First-principles data

r2SCAN+rVV10 gives AlB3N4 [C2/m] a calculated direct band gap of 3.396 eV. PBEsol+D3(BJ) predicts that rhombohedral Sb (remark: doubtful) has an electronic density of states near the Fermi level (within about 0.4 eV) of 0.226 states/eV per atom. GFN1-xTB (tight binding) gives ordered Sn0.5Ge0.25Si0.25 [P-4m2, tetragonal] a volume per atom of 27.9 Å³/atom. DFT-PBE predicts that HfO2 [Pca21] (+1.5% biaxial strain in the (001) plane, other dimensions held) has an average nearest-neighbor distance of 2.076 Å, a shortest O–neighbor distance in the first coordination shell of 2.053 Å and a longest O–neighbour distance in the first coordination sphere of 2.359 Å. DFT-PBEsol predicts that Pb2ZrSnO6 [Cm, monoclinic] ((001) in-plane biaxial strain of +2.4%) (remark: doubtful) has a reciprocal of the direction-averaged inverse hole effective mass of 1.288 m_0. DFT (LDA) predicts that w-BN ((0001) in-plane biaxial strain of +1.5%) has a reciprocal of the direction-averaged inverse hole effective mass of 0.712 m_0. DFT (LDA) gives ScGa3Al2N6 [P3m1, trigonal] a calculated Eg of 2.46 eV. DFT-PBEsol gives InGa2As3 [P3m1, trigonal] ((10-10) in-plane biaxial strain of -0.8%) a volume per atom of 24.3 Å³/atom. SCAN gives ordered Ta0.25Nb0.75N [Pmm2, orthorhombic] (uniaxial [010] strain of -1.5%) a calculated direct band gap of 0.759 eV. rigid-ion Morse (force field) gives Ba3Sn2TiO9 [P4/mmm, tetragonal] ((100) in-plane biaxial strain of -0.8%) an energy relative to the unstrained structure of 1.534 meV atom⁻¹ and an average of the two in-plane principal stresses (tension taken as positive) of -2.287 GPa. DFT-PBEsol predicts that zinc-blende TiC [F-43m] has a bulk modulus B of 173 GPa. When TiC (rock-salt, Fm-3m) is measured, the bulk modulus is 242 GPa. DFT-PBE gives cristobalite-type BPO4 [I-4, tetragonal] ((001) in-plane biaxial strain of -3%) a volume per atom of 10.5 Å³/atom. Experimentally, unstrained BPO4 (I-4) has a volume of 10.38 Å³/atom (diffraction). DFT-PBE predicts that NbW2TiO8 [Cmmm, orthorhombic] has a ρ_calc of 7.729 g/cm³, an average nearest-neighbor distance of 1.998 Å, a lattice constant a of 6.795 Å, a unit cell dimension b of 6.954 Å, a unit cell dimension c of 5.788 Å and a mean bond length between the Ti site and its 6 nearest neighbours of 2.005 Å. revPBE predicts that Li2TaNbO6 [R-3, rhombohedral] has a reciprocal of the direction-averaged inverse hole effective mass of 1.812 m_0. DFT-PBEsol predicts that KFeO2 [Fd-3m, cubic] (remark: not the ground state) has a ρ_calc of 2.957 g/cm³, an average nearest-neighbor distance of 2.206 Å, a lattice constant a of 8.293 Å and a mean bond length between the Fe site and its 4 nearest neighbours of 1.795 Å. Measurements on KFeO2 (Fd-3m) find a = 7.958 Å (cubic, high-cristobalite related). DFT-PBEsol gives ordered HgS0.5Te0.5 [P4/mmm, tetragonal] a volume per atom of 23.9 Å³/atom.